DFT results

crystal	symmetry	system	theory	remark	result	observed
orthorhombic VSe	Cmcm	-	HSE06	-	theoretical largest energy gap near the Fermi level 2.466 eV; theoretical gap between the highest occupied and lowest unoccupied levels 2.466 eV; maximum local spin moment 2.613 μB	-
monoclinic Cu2TeSe3	Cc	S_Se (site 2 of 3), 1 in 18	HSE06	-	theoretical largest energy gap near the Fermi level 1.425 eV; theoretical gap between the highest occupied and lowest unoccupied levels 1.425 eV	-
BaC2	C2/c	Sr substituting for Ba, 1 in 8	HSE06	-	theoretical largest energy gap near the Fermi level 3.421 eV; theoretical gap between the highest occupied and lowest unoccupied levels 3.421 eV	-
Hf2ZrSnSe8	P3m1	S substituting for Se (site 2 of 8), 1 in 24	DD-r2SCANH	-	theoretical largest energy gap near the Fermi level 1.190 eV; theoretical gap between the highest occupied and lowest unoccupied levels 1.190 eV	-
24R-SiC	-	Se_C (site 7 of 8), 3.12% Se	HSE06	-	theoretical largest energy gap near the Fermi level 0.763 eV; theoretical gap between the highest occupied and lowest unoccupied levels 0.763 eV	undoped SiC (24R, R3m): band gap 2.73 eV
cubic Ca4Te3Se	Pm-3m	Va_Te^{0}, 32-atom cell	GW (G0W0 from r2SCAN)	-	theoretical largest energy gap near the Fermi level 1.585 eV; theoretical gap between the highest occupied and lowest unoccupied levels 1.568 eV	-
tetragonal Ga2Te5	I4/m	Nb_Ga, 6.25% Nb	PBEsol	doubtful	theoretical largest energy gap near the Fermi level 0.423 eV	Ga2Te5 (I4/m): smallest direct gap 1.36 eV (film, optical absorption corrected for scattering)
triclinic Cd3Pb3S5Se	P1	S_Pb^{0} (site 1 of 3), 24-atom cell	LDA	-	theoretical largest energy gap near the Fermi level 0.548 eV; theoretical gap between the highest occupied and lowest unoccupied levels 0.548 eV	-
tetragonal TlNa2PO4	I-42m	N_O, 1 in 16	HSE06	-	theoretical largest energy gap near the Fermi level 2.228 eV; theoretical gap between the highest occupied and lowest unoccupied levels 1.639 eV; net spin magnetic moment per cell 1 μB; maximum local spin moment 0.475 μB	-
RbScTl2Cl6	R3	Zn substituting for Tl (site 1 of 2), 12.5% Zn	DD-r2SCANH	-	theoretical largest energy gap near the Fermi level 4.016 eV; net spin magnetic moment per cell 1 μB; maximum local spin moment 0.326 μB	-
Ba6Ni2SiO7	P1	close pair	HSE06	-	theoretical largest energy gap near the Fermi level 1.504 eV; theoretical gap between the highest occupied and lowest unoccupied levels 1.504 eV; net spin magnetic moment per cell 6 μB; maximum local spin moment 1.553 μB; pair interaction energy (negative = attractive) -2.875 eV	-
AlPO4	Cmcm	As substituting for P, 1 in 8	DD-r2SCANH	-	theoretical largest energy gap near the Fermi level 9.069 eV; theoretical gap between the highest occupied and lowest unoccupied levels 9.069 eV	undoped AlPO4 (phase not stated): optical gap 8.1 eV
monoclinic BiSeI	P21/m	-	rVV10	-	theoretical largest energy gap near the Fermi level 1.052 eV; theoretical gap between the highest occupied and lowest unoccupied levels 1.052 eV	BiSeI (Pnma): band gap 1.29 eV (powder, diffuse reflectance)
orthorhombic Ga3K	F222	-	HSE06	-	theoretical largest energy gap near the Fermi level 0.532 eV; theoretical gap between the highest occupied and lowest unoccupied levels 0.532 eV	-
monoclinic PdTeO3	P21/m	S_O (3-fold site), 1 in 18	HSE06	-	theoretical largest energy gap near the Fermi level 2.184 eV; theoretical gap between the highest occupied and lowest unoccupied levels 2.184 eV	-
tetragonal Ag4SSe	P4mm	-	vdW-DF-cx	-	theoretical largest energy gap near the Fermi level 0.528 eV; theoretical gap between the highest occupied and lowest unoccupied levels 0.528 eV	-